Q: What does PET-OMAD-S+D3(BJ) (machine-learned potential) give for MgZnSi2N4 (P2_1) (+1.6% strain along [100], no Poisson relaxation)?
A: The energy relative to the unstrained cell is 2.784 meV/atom and the uniaxial stress, positive in tension is 5.350 GPa.

Task: estimate the PBE result for Na5AgF6 (P2/m) (remark: without LO-TO splitting).
Answer: top optical phonon 351 cm⁻¹

Experiment gives TiN (Fm-3m) a volume of 9.49 Å³/atom (diffraction).
Q: What does LDA give for titanium nitride?
A: The volume is 9.1 Å³ per atom.

Experiment gives GeO2 (rutile, P42/mnm) at ambient pressure a band gap of 4.68 eV (10 K, optical absorption).
Q: What does PBE give for β-quartz GeO2 (P6222) (at 8 GPa)?
A: The calculated band gap is 3.68 eV.

Task: estimate the PBE result for B6AlSb7 (R3).
Answer: hole mass (harmonic mean over directions) 0.196 m_e

Q: What does PBEsol give for 2H delafossite silver aluminate (+1.5% equibiaxial strain in (0001))?
A: The lowest optical phonon at the zone centre (negative if imaginary) is 48.93 cm⁻¹, the mean electronic relative permittivity is 5.859, the long-wavelength refractive index (mean over directions) is 2.421 and the birefringence (extraordinary less ordinary index) is -0.169.

Q: What does PBEsol give for HfTi7N8 (P2/m)?
A: The lattice constant a is 5.205 Å, the lattice constant b is 3.004 Å, the lattice constant c is 9.959 Å, the density is 6.773 g/cm³, the mean distance to the nearest neighbour is 2.103 Å and the β of the conventional cell is 99.93 °.

Task: estimate the vdW-DF-cx result for WRuN (P4/nmm) (+2.4% strain along [100], no Poisson relaxation).
Answer: density of states within about 0.2 eV of the Fermi level 0.726 states/eV per atom

Q: What does r²SCAN give for Zn4BiVO8 (C2/m)?
A: The largest spin moment on one atom is 0.820 μB.

As measured, BiFeO3 (perovskite) has a saturation moment per atom of 0.01 μB (in a saturating field, 5 K, weak ferromagnetism of canted antiferromagnet, epitaxial film, SQUID magnetometry).
Q: What does PBEsol give for BiFeO3 (R3c) (+1% biaxial strain in the (0001) plane) (remark: not the ground state)?
A: The net moment is 0.65 μB per atom.

Task: estimate the PBE result for Sr2TiNbO6 (P4/mmm) (-1% biaxial strain in the (001) plane).
Answer: strain normal to the (001) plane 0.565 %

Task: estimate the GLLB-SC result for cubic CsSnBr3 (Pm-3m) (+0.5% biaxial strain in the (110) plane).
Answer: mean electron mass 0.17 electron masses

Q: What does MACE-MPA-0 (machine-learned potential) give for SrMgSe2 (P4/mmm)?
A: The energy of formation is -1.51 eV per atom.

Task: estimate the PET-OMat-S (machine-learned potential) result for In3AlAs3Bi (Amm2).
Answer: lowest optical phonon at the zone centre (negative if imaginary) 18.35 cm⁻¹

Task: estimate the rev-vdW-DF2 result for MnPtP (P-62m) (remark: doubtful: it includes the strain energy of another functional's geometry).
Answer: energy of formation -0.31 eV per atom

Q: What does PW91 give for AgInAsCl (I212121) (+2% biaxial strain in the (001) plane, other dimensions held)?
A: The calculated smallest direct gap is 0.420 eV.

Experiment gives unstrained SiC (4H, P63mc) a hole mass of 1 m_e (density-of-states).
Q: What does rev-vdW-DF2 give for silicon carbide (P-6m2) (uniaxial strain ε = -2% along [1-100])?
A: The hole mass (harmonic mean over directions) is 0.735 m_e, the energy relative to the unstrained cell is 8.076 meV/atom and the uniaxial stress, positive in tension is -9.276 GPa.

Task: estimate the GW (G0W0@PBE) result for InGaAlP3 (P3m1).
Answer: calculated smallest direct gap 1.836 eV

Q: What does PBEsol give for TaVCN (R3m)?
A: The energy of formation is -0.91 eV per atom.

Measurements on AlAs (F-43m) find a shear modulus of 44 GPa, a Young's modulus of 116 GPa and a Poisson's ratio of 0.27.
Q: What does GFN1-xTB (tight binding) give for rocksalt aluminum arsenide?
A: The shear modulus (Hill average) is 37.35 GPa, the Young's modulus (Hill average) is 98.60 GPa, the elastic constant C11 is 210.1 GPa, the elastic constant C12 is 31.99 GPa, the elastic constant C44 is 18.98 GPa and the Poisson's ratio (Hill average) is 0.320.

Task: estimate the PBE result for VWSi4 (C2/m) (+3% equibiaxial strain in (001)).
Answer: density of states within about 0.2 eV of the Fermi level 0.343 states/eV per atom, energy relative to the unstrained cell 29.05 meV/atom and mean in-plane stress, positive in tension 11.04 GPa

Q: What does PET-OMAD-S (machine-learned potential) give for Ti5CoSb2 (I4/mcm) (-1.5% equibiaxial strain in (100))?
A: The energy relative to the unstrained cell is 4.955 meV/atom and the mean in-plane stress, positive in tension is -3.266 GPa.

Q: What does PBE give for YScAl2O6 (P-3m1) (-0.5% equibiaxial strain in (10-10))?
A: The lattice constant c is 11.51 Å, the density is 4.192 g/cm³, the mean distance to the nearest neighbour is 1.931 Å, the shortest distance from Al to its first shell of neighbours is 1.838 Å, the longest distance from Al to its first shell of neighbours is 1.945 Å and the strain normal to the (10-10) plane is 0.488 %.

Task: estimate the PBE result for cubic rhenium trioxide (uniaxial strain ε = +1% along [001]) (remark: doubtful).
Answer: density of states within about 0.2 eV of the Fermi level 0.227 states/eV per atom

Q: What does HSE06 give for Y2ZnO4 (R3m)?
A: The calculated smallest direct gap is 3.841 eV.

Q: What does PBEsol give for LaTiAl4 (P6/mmm)?
A: The lattice constant a is 4.450 Å, the lattice constant c is 6.873 Å, the density is 4.151 g/cm³, the mean distance to the nearest neighbour is 2.746 Å, the shortest distance from Al to its first shell of neighbours is 2.569 Å and the longest distance from Al to its first shell of neighbours is 3.254 Å.

Task: estimate the PET-MAD-S 1.6 (machine-learned potential) result for ZrSi3Ge4 (Pm).
Answer: bulk modulus 85 GPa

Task: estimate the SevenNet-l3i5+D3(BJ) (machine-learned potential) result for In3GaSe3S (P3m1) (+1.5% equibiaxial strain in (0001)).
Answer: energy relative to the unstrained cell 3.507 meV/atom and mean in-plane stress, positive in tension 1.310 GPa

Q: What does PBE0@PBE give for niobium oxide diiodide (C2) (uniaxial strain ε = -2% along [001])?
A: The calculated smallest direct gap is 2.482 eV.

Task: estimate the PBE+D3(BJ) result for Sr2NF (R-3m).
Answer: mean electron mass 0.33 electron masses

Q: What does PBEsol give for Dion–Jacobson layered perovskite CsLaNb2O7 (uniaxial strain ε = +2.25% along [001])?
A: The mean transverse strain is -0.398 %.

In experiments on unstrained NbP (non-centrosymmetric tetragonal, I41md), the band gap is 0 eV (metallic, no gap).
Q: What does PBE give for niobium phosphide (I4_1md) (+1.5% equibiaxial strain in (110))?
A: The calculated band gap is 0.00 eV.